DFT results

When hexagonal SrAgSb in P6_3/mmc is calculated with r²SCAN+rVV10, the magnetic moment is 0.00 μB per atom.
When trigonal MnInGaS4 in P3m1 is calculated with DFT (r2SCAN), the largest atomic moment is 3.96 μB, the magnetisation is 0.00 T, the size of the spin polarisation at Fermi level is 0.0 % and the lead of parallel spins over the best other order is -115 meV per magnetic atom.
We ran r²SCAN+rVV10 on hexagonal RbPtHg3 in P6_3/mmc and found that its volume is 25.9 Å³ per atom.
When YCr2O6 in P-31m is calculated with r²SCAN+U, the volume is 11.3 Å³ per atom.
We ran hybrid DFT (HSE06) on PbSb2O6 in P-31m and found that its calculated band gap is 3.34 eV. In experiments on it, the optical gap is 3.54 eV (taking the edge as indirect, at an unstated temperature, by diffuse reflectance, on a powder).
We ran r²SCAN+U+rVV10 on orthorhombic MnWBr5 in C222_1 and found that its largest atomic moment is 4.46 μB and its magnetisation is 0.00 T.
When orthorhombic LiGaO2 in Pna2_1 is calculated with hybrid DFT (HSE06), the magnetic moment is 0.00 μB per atom.
When La2FeGaO6 in Amm2 is calculated with DFT (r2SCAN), the density is 5.81 g/cm³ and the cohesive energy is 5.97 eV/atom.
We ran r²SCAN+U on cubic ordered K0.25Na0.75UO3 in Im-3 and found that its magnetic moment is 0.00 μB per atom.
We ran DFT (r2SCAN) on cubic Fe3PdC in Pm-3m and found that its density is 8.21 g/cm³, its energy above competing phases is 144 meV/atom, its cohesive energy is 5.05 eV/atom and its states at Fermi level is 0.59 per eV per atom.
When HoNbBS in P63mc is calculated with DFT (PBE), the shear modulus is 92 GPa and the Young's modulus is 224 GPa.
We ran DFT (PBE) on orthorhombic InAlO3 in Pnma and found that its magnetic moment is 0.00 μB per atom.
When tetragonal LiReO4 in I-4 is calculated with r²SCAN+rVV10, the formation energy is -1.94 eV per atom. Experiment gives LiReO4 (phase not stated) a formation enthalpy of -1060.4 kJ/mol (298.15 K).
We ran r²SCAN, on the structure from HSEsol, of the electrons alone, at long wavelengths on defect chalcopyrite CdGa2Se4 in I-4 and found that its refractive index in r2SCAN is 2.569 and its birefringence in r2SCAN is 0.008.
When orthorhombic BaI2 in Pnma is calculated with r²SCAN+rVV10, the shear modulus is 10 GPa and the Young's modulus is 25 GPa.
When tetragonal Ba2MgF6 in I4/mmm is calculated with hybrid DFT (HSE06), the calculated least direct gap is 9.03 eV.